First-principles data

r²SCAN run on ScAg₅ (F4̄3m) finished: computed electronic band gap = 0.0 eV
HSEsol+SOC run on Ti2Mo (Cmcm) finished: computed electronic band gap = 0.0 eV
SevenNet-l3i5 (machine-learned potential) run on CaZn7O8 (P3m1), +2.25% biaxial strain in the (10-10) plane finished: mean atomic volume = 13 Å^3/atom
r²SCAN run on ordered PbS₀.₂₅Se₀.₅Te₀.₂₅ (Cmmm) finished: Debye characteristic temperature from elastic data = 202.7 K
r²SCAN run on Pd₂Au₃In₃ (P6̄2m) finished: heat of formation = -0.4 eV/atom
HSE12s run on Cd₂Zn₅Se₇ (R3m), using the Cd₂Zn₅S₇ cell parameters finished: computed smallest valence-to-conduction band gap at the same k-point = 2.340 eV
LDA run on ordered In₀.₈Ga₀.₂P (I4̄) finished: me* = 0.05 m₀
WC run on TaRu₂Al₃ (P4mm) finished: DOS within ~0.2 eV of EF = 0.359 states/eV per atom
r²SCAN run on RuRh₂Pt (I4̄m2), uniaxial strain ε = +0.5% along [001] finished: DOS within ~0.2 eV of EF = 1.166 states/eV per atom, average Fermi velocity = 4.619 10⁵ m/s, elastic strain energy = 0.320 meV atom⁻¹, applied uniaxial stress (σ > 0 for tension) = 1.620 GPa
r²SCAN run on ordered Ga₀.₂₅Al₀.₇₅As₀.₂₅Sb₀.₇₅ (P3m1), uniaxial strain ε = +2.4% along [0001] finished: elastic strain energy = 5.700 meV atom⁻¹, applied uniaxial stress (σ > 0 for tension) = 2.719 GPa
optB88-vdW run on AuAg₂Zn (P4/mmm), using the AuCu₂Zn cell parameters finished: DOS within ~0.2 eV of EF = 0.256 states/eV per atom, average Fermi velocity = 11.83 10⁵ m/s
GGA-PBEsol run on NbV₂Au₃ (P4/mmm) finished: heat of formation = 0.0 eV/atom
r²SCAN run on Ca2Zn3Si (R-3m) finished: computed electronic band gap = 0.0 eV
evGW0@r²SCAN run on Be2Hg2STe3 (Pmm2) finished: computed smallest valence-to-conduction band gap at the same k-point = 1.144 eV
PET-OMat-S (machine-learned potential) run on NiAg₂Si (I4̄m2) finished: mean atomic volume = 15 Å^3/atom
HSE run on TiHfNiAu (P4mm), using the TiTaNiAu cell parameters finished: DOS within ~0.2 eV of EF = 0.454 states/eV per atom, average Fermi velocity = 4.476 10⁵ m/s
PET-OMAD-S (machine-learned potential) run on ZnLaAg₂ (R3̄m) (remark: without LO-TO splitting) finished: highest phonon wavenumber at q = 0 (without LO–TO splitting) = 153 cm-1
GGA-PBEsol run on Sr₂GeSe₄ (P2₁/m) finished: mean atomic volume = 28 Å^3/atom [experiment: Sr2GeSe4 (Ama2): volume = 28.70 Å³/atom (diffraction)]
LDA run on VMoSi₂C₄ (P3m1) finished: mean atomic volume = 11 Å^3/atom
SOGGA run on Lu₃Zr (Pm3̄m), using the Sc₃Zr cell parameters finished: computed electronic band gap = 0.0 eV
vdW-DF-C09 run on Ca2STe (P4/mmm) finished: lowest q = 0 optical phonon frequency ν_opt (minus sign if imaginary) = 65.45 cm-1
HSE run on Mo₂RuNi (Pmm2) finished: mean atomic volume = 14 Å^3/atom
GGA-PBEsol run on BiTeF (P6₃mc) (remark: without LO-TO splitting) finished: highest phonon wavenumber at q = 0 (without LO–TO splitting) = 212 cm-1
HSE run on lithium niobate-type MgTiO₃ finished: a = 5.060 Å, unit cell dimension c = 13.70 Å, crystallographic density Dx = 3.942 g/cm³, average nearest-neighbor distance = 1.882 Å, mean Ti–neighbor distance (3 nearest neighbors) = 1.841 Å [experiment: a = 5.077, c = 13.716 Å (LiNbO3-type, quenched from 21 GPa and 1600 °C, measured at ambient pressure, powder X-ray diffraction); MgTiO3 (R-3): density = 3.91 g/cm³ (single crystal, synthetic crystals, specific gravity)]